Simulation summary

Within MS-PBEl, a (101) film of SrRuGa (about 8 Å thick (on the ordered crystal's own axes), with Sn for the outermost Ga) is found to have a D(E) averaged from about 0.2 eV below to about 0.2 eV above EF of 0.897 states/eV per atom.

Neutral V(Pt) (site 1 of 4) in tetragonal Ga₂Pt₉Ta [#123] (24 atoms/cell) was studied in v2-sregTM, where its D(E) averaged from about 0.4 eV below to about 0.4 eV above EF equals 0.431 states/eV per atom.

A (100) slab of orthorhombic Mo₃Ti₂Si₃ [#72] (thickness t = 9.6 Å) was studied in GGA-PBEsol, where its D(E) averaged from about 0.2 eV below to about 0.2 eV above EF equals 0.935 states/eV per atom.

Within DFT-LDA, tetragonal Pb₂IrCoNb₂ [#115] (remark: doubtful) is found to have a directionally averaged hole effective mass (harmonic mean) of 0.362 m_e.

A (112̄0) slab of rhombohedral AlSr [#166] (thickness t = 8.9 Å) was studied in DFT-LDA, where its D(E) averaged from about 0.2 eV below to about 0.2 eV above EF equals 1.062 states/eV per atom.

Ru(Zr) in AlB2-type zirconium diboride (substituted fraction x = 1/8) was studied in BLYP (remark: doubtful: it includes the strain energy of another functional's geometry), where its substitution energy equals 3.7 eV.

Neutral V(N) (next to 3 Mg and 3 Mo) in trigonal Mo₂ZnMgN₄ [#164] (32 atoms/cell) was studied in DSH, where its computed max. energy gap near EF equals 0.291 eV, its computed energy gap between occupied and unoccupied states equals 0.291 eV, its cell spin magnetic moment equals 1 Bohr magnetons and its maximum atom-resolved spin moment equals 0.391 Bohr magnetons.

Within r²SCAN, neutral V(Cu) in trigonal CuAg₈ [#164] (36 atoms/cell) is found to have an average outward relaxation of the first-neighbor shell around the defect of -0.025 Å and a largest displacement of a host atom of 0.052 Å.

Within GGA-PBEsol, W substituting for V in NbVFe2 [P4/mmm] (1 in 8) (remark: doubtful: it relaxed to a cell whose proportions differ from the given one's by over 8%) is found to have a substitution energy of 0.7 eV.

F(O) in double perovskite barium ytterbium niobate (substituted fraction x = 1/18) was studied in r²SCAN, where its a-axis length equals 8.396 Å, its doped-site bond distance d_avg, averaged over the 2 nearest neighbours equals 2.245 Å and its relative change in volume per atom equals 0.600 %.

The (10-10) surface of MgPdGa [P-62m] (14.9 Å film) was studied in HSEsol (remark: doubtful: it includes the strain energy of another functional's geometry), where its specific surface energy equals 1.2 J m-2.

Within OFR2, orthorhombic Bi₃Hf₄Sb₅ [#42] (remark: doubtful) is found to have a D(E) averaged from about 0.4 eV below to about 0.4 eV above EF of 0.348 states/eV per atom.

monoclinic Zr₂Hf₂Y₃LaO₁₄ [#12] was studied in GGA-PBEsol, where its formation enthalpy equals -3.6 eV/atom.

Within HSE, a (100) slab of triclinic magnesium metatitanate (MgTiO₃) [#2] (thickness t = 10.0 Å) is found to have an electron affinity of 1.3 eV.

Within GGA-PBEsol, trigonal Ti₂Al₂BaO₈ [#147] (remark: without LO-TO splitting) is found to have a highest optical phonon frequency at Γ of 998 1/cm.

Within PBEsol+DMFT, Cu(Fe) in L21 AlFeCo₂ (25% Cu-doped) is found to have a largest long-lived d-shell local moment in the paramagnetic state of 2.524 Bohr magnetons and a largest instantaneous d-shell moment m_inst of 2.750 Bohr magnetons.

Within rVV10, a sheet of triclinic CoSb₂O₃Br₂ [#2] (2L) (remark: not the ground state; doubtful) is found to have an average electron effective mass of 3.31 m_e.

A (112̄0) slab of hexagonal YFrO₂ [#194] (thickness t = 8.9 Å) was studied in BEEF-vdW (remark: doubtful: it includes the strain energy of another functional's geometry), where its specific surface energy equals 0.5 J m-2.

Within SOGGA, Zr(La) (20-fold site) in rhombohedral NiPt₈La₃ [#166] (substituted fraction x = 1/12) (remark: doubtful: it includes the strain energy of another functional's geometry) is found to have a substitution energy of 1.7 eV.

Within TM, rhombohedral Al₄Co₂Ir [#166] (remark: doubtful: it includes the strain energy of another functional's geometry) is found to have a formation enthalpy of -0.5 eV/atom.

Within GGA-PBEsol, a (100) film of FeHf₄ (roughly 12 angstroms thick) is found to have an a-axis length of 3.196 Å, a lattice constant b of 7.672 Å, an average nearest-neighbor distance ⟨dNN⟩ of 2.633 Å and a thickness between the outermost atoms of 10.44 Å.

Within GGA-PBEsol, rhombohedral MgLi₆Na₉ [#160] (middle impurity pair) (remark: doubtful: the cells may differ in a second way, such as a distortion that only some of them made, so their differences needn't come from the stated change) is found to have an E(pair) − E(isolated defects) of -0.283 eV.

monoclinic carbon dioxide (CO₂) [#5] was studied in mBJ, where its average electron effective mass equals 2.39 m_e.

Within r²SCAN, a (010) slab of orthorhombic Au₂RbPSe₄ [#23] (thickness t = 4.0 Å) is found to have an electron affinity of 3.2 eV.

A (010) slab of monoclinic HgCd₄S₄Se [#8] (thickness t = 4.2 Å) was studied in HISS, where its computed direct gap Eg,dir equals 3.138 eV.

Within DFT-LDA, a (100) slab of monoclinic Au₆Pd₃Mn₂ [#12] (thickness t = 8.6 Å) is found to have a D(E) averaged from about 0.2 eV below to about 0.2 eV above EF of 0.445 states/eV per atom, a DOS spin polarization near EF of -23.52 % and a maximum atom-resolved spin moment of 4.034 Bohr magnetons.

Within r2SCAN+rVV10, a (110) slab of monoclinic In₂Co₃O₈ [#12] (thickness t = 14.8 Å) (remark: doubtful: it includes the strain energy of another functional's geometry) is found to have a specific surface energy of 1.6 J m-2.

Within DFT-LDA, VCr3Ru4 [Im-3m] is found to have a magnetic moment of 0.7 Bohr magnetons per atom.

Y(V) in monoclinic lutetium orthovanadate (LuVO₄) [#15] (substituted fraction x = 1/4) was studied in HSE, where its computed max. energy gap near EF equals 2.163 eV, its computed energy gap between occupied and unoccupied states equals 2.163 eV, its cell spin magnetic moment equals 2 Bohr magnetons and its maximum atom-resolved spin moment equals 0.702 Bohr magnetons. In the lab, LuVO4 (I41/amd) shows an optical gap of 3.76 eV (at an unstated temperature, by optical absorption, on a single crystal).

The (100) surface of MgCdZnTe3 [Imm2] (8.9 Å film) was studied in HSEsol+SOC (remark: doubtful: it includes the strain energy of another functional's geometry), where its specific surface energy equals 0.3 J m-2.

A (001) slab of monoclinic BiScO₄ [#13] (thickness t = 8.0 Å) was studied in HSE, where its average nearest-neighbor distance ⟨dNN⟩ equals 2.028 Å, its film thickness (nucleus to nucleus) equals 7.102 Å and its shortest interatomic contact equals 1.986 Å.

A (100) slab of tetragonal CuAg [#129] (thickness t = 8.5 Å) was studied in GGA-PBEsol, where its specific surface energy equals 1.4 J m-2.